Computed values

The (001) surface of KLiY2O4 (space group P2/m) was studied in r2SCAN, where its IP from the functional used for the slab equals 4.97 eV and its electron affinity calculated with the slab's functional equals 0.22 eV.
In experiments on ThOS (P4/nmm), the band gap is 2.22 eV (single crystal, single-crystal optical absorption). Within HSE06, ThOS (thorium oxide sulfide) (space group P4/nmm) is found to have a theoretical band gap E<sub>g</sub> of 2.05 eV.
Within PBEsol, MgCu<sub>2</sub>Ag (space group Pmmn) is found to have an E<sub>form</sub> of -0.05 eV atom⁻¹.
Experimentally, Na3PS4 (P-421c) has a band gap of 4.05 eV (powder, UV-vis diffuse reflectance). Within HSE06, alpha-sodium tetrathiophosphate is found to have a theoretical E<sub>g</sub>^dir of 3.38 eV.
Within VASP (PBEsol with hybrid band edges), CuBr–50% CuI solid solution with 10^17.9 cm⁻³ Li doping, grown at 250 °C (anion share 0.75) is found to have a log10 of the hole concentration in cm⁻³ of 17.92, an acceptor ionization energy of 0.194 eV and a log10(compensating charge concentration [cm^-3]) of 18.14.
Within our DFT code (PBEsol), Si: the Si(001) surface with 3 P and 3 H added, and 2 Si removed, structure 3095c7 is found to have a net change in energy since the start of -0.83 eV.
ScNbO<sub>4</sub> (scandium orthoniobate) (space group I4<sub>1</sub>/a) was studied in r2SCAN, where its net magnetic moment μ equals 0.00 μB/atom.
ErOsSi (space group Pnma) was studied in r2SCAN, where its E<sub>form</sub> equals -0.79 eV atom⁻¹.
LuAlCO (space group R-3m) was studied in r2SCAN, where its net magnetic moment μ equals 0.00 μB/atom.
Within HSE06+D3, WSI (space group F-43m) is found to have a theoretical E<sub>g</sub>^dir of 2.23 eV, a D<sub>calc</sub> of 8.71 g/cm3 and an E<sub>hull</sub> (compound itself excluded from the hull) of 24 meV/atom.
Within PBEsol, Zn knocked out of GaN at +0.8% strain is found to have a Frenkel pair energy of 7.83 eV and a defect-pair relaxation volume V<sub>rel</sub> of 12.8 Å3.
Within CCSD(T) embedded in MP2 and periodic PBE-D3, C2H4 on Ca in MgO(001) at −1% strain is found to have an E<sub>binding</sub> of 0.326 eV.
Within r2SCAN, LaOsGe (space group P4/nmm) is found to have a volume per atom of 22.3 Å³ per atom.
Within r2SCAN, PrPt<sub>3</sub>P (space group P4/nmm) (remark: 4f moments left out) is found to have a net magnetic moment μ of 0.00 μB/atom.
Rb<sub>2</sub>CaHf<sub>11</sub>N<sub>16</sub> (space group P-3m1) was studied in r2SCAN, where its D<sub>calc</sub> equals 8.76 g/cm3, its E<sub>hull</sub> (compound itself excluded from the hull) equals 26 meV/atom and its crystal binding energy relative to isolated atoms equals 6.73 eV atom⁻¹.
Within r2SCAN, LaIr2SiAs (space group P4/nmm) is found to have an E<sub>form</sub> of -0.98 eV atom⁻¹.
Within HSE06, LiAl(CO<sub>3</sub>)<sub>2</sub> (space group R-3) is found to have a theoretical band gap E<sub>g</sub> of 6.86 eV.
Within PBE, the tetragonal Zr<sub>2</sub>Fe (211) surface (spin-restricted) is found to have an E<sub>vac</sub> − E<sub>F</sub> of 3.81 eV.
Within r2SCAN+rVV10, Hf<sub>2</sub>Tl (space group P4/nmm) is found to have a volume per atom of 23.1 Å³ per atom.
La<sub>2</sub>Cu<sub>2</sub>Pb (space group P4/mbm) was studied in r2SCAN, where its D<sub>calc</sub> equals 8.22 g/cm3, its E<sub>hull</sub> (compound itself excluded from the hull) equals 90 meV/atom, its crystal binding energy relative to isolated atoms equals 4.09 eV atom⁻¹ and its total DOS at the Fermi energy equals 0.55 per eV per atom.
GaAlF<sub>6</sub> (space group R-3) was studied in r2SCAN, where its net magnetic moment μ equals 0.00 μB/atom.
Within r2SCAN+rVV10, the BaPt<sub>2</sub> (11-20) surface (space group P6/mmm) is found to have an E<sub>vac</sub> − E<sub>F</sub> of 3.52 eV.
Within HSE06 defect energies with mass action, WSe2 with 40% WS2, doped with 10^19.5 cm⁻³ Nb, grown at 700 °C with anion share 0.8 is found to have a log10 of the hole concentration in cm⁻³ of 18.53 and a chemical-potential supersaturation of -0.488 eV.
Within our DFT code (r2SCAN), ZnTe doped to 10^17.05 cm⁻³ with phosphorus, grown at 900 °C in 10^0 bar of hydrogen with the anion chemical potential a fraction 0.4 of the way from the anion-poor to the anion-rich limit, and subsequently annealed at 400 °C (remark: an upper limit) is found to have a log10(compensating charge concentration [cm^-3]) of 12.
LaNiAl (space group C2/m) was studied in r2SCAN, where its net magnetic moment μ equals 0.00 μB/atom.
Within r2SCAN, TaO(PO<sub>4</sub>) (tantalum oxide phosphate) (space group Cmcm) is found to have a net magnetic moment μ of 0.00 μB/atom.
the HO–Si(NH)–NH–Si–SH dimer on a −1% strained surface was studied in Quantum ESPRESSO (PBE, equivalent core), where its O 1s XPS peak shift equals 0.04 eV and its Si 2p core-level shift of the right atom equals 1.23 eV.
NaSi<sub>2</sub>N<sub>3</sub> (space group Cmc2<sub>1</sub>) was studied in r2SCAN, where its net magnetic moment μ equals 0.00 μB/atom.
Within PBEsol, Sr<sub>2</sub>ZnF<sub>6</sub> (space group P2<sub>1</sub>/c) is found to have a theoretical E<sub>g</sub>^dir of 4.89 eV.
Within DD-r2SCANH, NaOH (caustic soda) (space group Cmc2<sub>1</sub>) is found to have a theoretical band gap E<sub>g</sub> of 8.27 eV.
Within optB86b-vdW, NbS<sub>3</sub> (niobium trisulphide) (space group P2<sub>1</sub>/m) is found to have an E<sub>form</sub> of -0.88 eV atom⁻¹.
TaVO2(PO4)2 (space group P4/n) was studied in r2SCAN, where its volume per atom equals 11.5 Å³ per atom.